First-principles data

[SevenNet-l3i5 (machine-learned potential)] YCoH6 in R-3m: volume = 7.3 Å³/atom
[rVV10] PdNb2S4Te2 in C2/m: volume = 22.5 Å³/atom
[MACE-MPA-0 (machine-learned potential)] SnZrPb2O7 in C2: volume = 14.7 Å³/atom
[r²SCAN+rVV10] SnPbSi2S6 in P312: volume = 23.9 Å³/atom
[vdW-DF-cx] CsCl-type RuSi in Pm3̄m: volume = 12.5 Å³/atom
[optB88-vdW] Ir2RhAl3 in Cmmm: volume = 13.7 Å³/atom
[WC] tetragonal BeZnTe₂ in P4̄m2, under uniaxial strain of +1.5% in the [001] direction: volume = 25.0 Å³/atom
[vdW-DF-C09] cubic RuRhGa₂ in Fm3̄m: volume = 13.6 Å³/atom
[rVV10] trigonal ZrSnSe₂Te₂ in P3m1: volume = 29.7 Å³/atom
[vdW-DF2] hexagonal ZnCu in P6̄m2: volume = 14.8 Å³/atom; vs expt.: ZnCu (Pm-3m): volume = 12.77 Å³/atom (diffraction)
[MACE-MPA-0 (machine-learned potential)] rhombohedral Cd₅Mn₃Se₄Te₄ in R3m (remark: not the ground state): volume = 31.9 Å³/atom
[rSCAN] tetragonal SrZrO₂Te in P4mm: volume = 21.5 Å³/atom
[HISS+SOC] tetragonal Ti₂Al in I4/mmm: volume = 16.2 Å³/atom
[PBEsol] Sr2CuAgP2 in P-6m2: volume = 21.4 Å³/atom
[PBEsol] tetragonal MgGa₂Si₂ in I4/mmm: volume = 18.4 Å³/atom
[r2SCAN] trigonal Ba₃OS₂ in P3̄m1, under uniaxial strain of +2.4% in the [11̄00] direction: volume = 28.9 Å³/atom
[HSE06] In3AlN2As2 in Cm: volume = 21.6 Å³/atom
[HSE06] orthorhombic MgZn₃S₂Te₂ in Amm2: volume = 25.0 Å³/atom
[SOGGA] tetragonal Zr₄Ta₄ZnAu₃ in I4mm: volume = 18.3 Å³/atom
[LDA] WRh3 in P63/mmc: volume = 13.7 Å³/atom; vs expt.: volume = 14.00 Å³/atom (diffraction)
[vdW-DF2] monoclinic HfZrS₃Te in Cm: volume = 27.8 Å³/atom
[MACE-MPA-0 (machine-learned potential)] orthorhombic Cd₂Be₂S₃Se in Amm2, external pressure of 10 GPa: volume = 18.1 Å³/atom
[r²SCAN+D3(BJ)] trigonal Ta₂CN in P3m1: volume = 13.4 Å³/atom
[rev-vdW-DF2] ZrTiS4 in P-3m1: volume = 20.7 Å³/atom
[SevenNet-l3i5 (machine-learned potential)] tetragonal CaNiSn in P4/nmm: volume = 22.9 Å³/atom
[PBEsol] Al4P2AsSb in Pmm2, at 1 GPa: volume = 22.7 Å³/atom
[LDA] orthorhombic RbNa₂H₃ in Immm, under uniaxial strain of +1.5% in the [001] direction: volume = 16.8 Å³/atom
[WC] cubic Cu₃InC in Pm3̄m: volume = 12.7 Å³/atom
[PET-OMAD-S (machine-learned potential)] tetragonal Ba₃Li₂Zn in P4/mmm: volume = 37.0 Å³/atom
[PBEsol] tetragonal Hf₃Zn₂In in P4/mmm, under uniaxial strain of -0.5% in the [001] direction: volume = 18.4 Å³/atom
[rVV10] HHgCl3 in P-1, at 3 GPa: volume = 21.0 Å³/atom
[SG4] TaNb2W2Mo in Cmmm: volume = 16.4 Å³/atom